Computed values

formula & symmetry & system & lab value & theory & remark & result \\
\hline
GeMoRu & P$\bar{6}$m2 & - & - & PET-MAD-S 1.6 (machine-learned potential) & - & minimum optical phonon frequency ω$_{min}$ at the Γ point (imaginary modes negative) 94.10 cm⁻¹ \\
AuMgSc$_{2}$ & Fm$\bar{3}$m & - & - & HSE06 & without LO-TO splitting & highest-frequency Γ mode without LO–TO splitting 278 cm⁻¹ \\
SrZnO2 & R-3m & at 6 GPa & - & r2SCAN & - & minimum optical phonon frequency ω$_{min}$ at the Γ point (imaginary modes negative) 116.3 cm⁻¹ \\
HfSe$_{6}$Sn$_{2}$ & C2/m & - & - & r2SCAN+rVV10 & - & theoretical E$_{g}$^dir 0.702 eV \\
Ca2Sn3Zn & P1 & - & - & PBEsol & - & density of electronic states g(E) within roughly 0.4 eV on either side of the Fermi level 0.464 states/eV per atom \\
beta-silicon nitride & P6$_{3}$/m & -1.5% uniaxial strain along [11-20] & unstrained Si3N4 (P63/m): electronic permittivity = 4; unstrained Si3N4 (β, P63/m): refractive index = 2.05 (at 589 nm, least principal value) & PBEsol & - & minimum optical phonon frequency ω$_{min}$ at the Γ point (imaginary modes negative) 168.1 cm⁻¹; average high-frequency dielectric constant 4.312; n$_{avg}$ (long-wavelength limit, mean over directions) 2.076 \\
CsF$_{5}$RbSb & Amm2 & -0.8% biaxial strain in the (100) plane & - & r2SCAN & - & unit cell dimension a 7.015 Å; b-axis lattice constant 6.504 Å; lattice constant c 14.04 Å; density ρ 4.510 g/cc; average nearest-neighbor distance ⟨d$_{NN}$⟩ 2.271 Å; shortest Rb–X distance (X in the first shell) 2.810 Å \\
TiTaC & I41md & - & - & r2SCAN+SOC & - & average volume per atom 13 Å³/atom \\
IrRhRuW & Pmmm & on the lattice of WRuIrCo & - & mBEEF & - & density of electronic states g(E) within roughly 0.2 eV on either side of the Fermi level 0.372 states/eV per atom; average v$_{F}$ 6.525 10⁵ m/s \\
Ni$_{2}$PtW & I$\bar{4}$m2 & - & - & SG4 & - & average volume per atom 13 Å³/atom \\
HfS$_{3}$TeZr & P3m1 & +1% biaxial strain in the (0001) plane & - & LDA & - & density of electronic states g(E) within roughly 0.2 eV on either side of the Fermi level 0.253 states/eV per atom; ΔE vs. the undeformed cell 1.971 meV atom⁻¹; mean in-plane stress σ$_{∥}$ (positive = tensile) 1.327 GPa \\
Al$_{3}$N$_{2}$O$_{6}$Sc$_{3}$ & C2/m & - & - & PBEsol & - & average high-frequency dielectric constant 4.727; n$_{avg}$ (long-wavelength limit, mean over directions) 2.174 \\
zinc gallate spinel & - & - & - & GFN1-xTB (tight binding) & - & average volume per atom 12 Å³/atom \\
GaAlO3 & R3m & at 1 GPa & GaAlO3 (alloy, R-3c): band gap = 6.45 eV (film, XPS energy-loss onset) & PBEsol+D3 & - & theoretical E$_{gap}$ 2.4 eV \\
ClO$_{6}$PtRb & P312 & +1% uniaxial strain along [0001], other dimensions held & - & PBEsol & - & ΔE vs. the undeformed cell 0.286 meV atom⁻¹; σ$_{uniaxial}$ (tensile > 0) 0.623 GPa \\
Au$_{2}$PRbSe$_{4}$ & I222 & - & - & rev-vdW-DF2 & without LO-TO splitting & highest-frequency Γ mode without LO–TO splitting 387 cm⁻¹ \\
V & Im-3m & -0.75% uniaxial strain along [111] & unstrained V (Im-3m): volume = 13.78 Å³/atom (diffraction) & PET-OMAD-S (machine-learned potential) & - & average volume per atom 13 Å³/atom \\
ZnSiN2 & I-42d & -1.2% biaxial strain in the (001) plane & - & PBEsol & - & ΔE vs. the undeformed cell 2.700 meV atom⁻¹; mean in-plane stress σ$_{∥}$ (positive = tensile) -3.487 GPa \\
CdHg$_{4}$Te$_{5}$ & Imm2 & - & CdHg4Te5 (alloy, F-43m): band gap = 0.15 eV (295 K, standard empirical value) & BLYP & - & theoretical E$_{gap}$ 0.0 eV \\
Ge$_{5}$PbSn$_{2}$ & R3m & - & - & r2SCAN & - & elastic stiffness coefficient c$_{33}$ 107.3 GPa; elastic stiffness coefficient c$_{44}$ 27.31 GPa; Poisson's ratio (Voigt–Reuss–Hill average) 0.258; longitudinal sound speed in the polycrystalline material 3.903 km/s; S-wave velocity of the polycrystalline material 2.230 km/s; Debye temperature (elastic) 242.5 K \\
Al$_{6}$GaP$_{7}$ & I$\bar{4}$m2 & - & - & HSE06 & - & theoretical E$_{gap}$ 2.3 eV \\
AsBaBrSr & R3m & - & - & PET-OMAD-S (machine-learned potential) & - & average volume per atom 35 Å³/atom \\
AlO$_{6}$Pb$_{2}$Ta & Pmm2 & - & - & SevenNet-0 (machine-learned potential) & - & formation energy -2.2 eV/atom \\
Rb2SeO2F4 & I4/mmm & - & - & MS-PBEl & - & average volume per atom 19 Å³/atom \\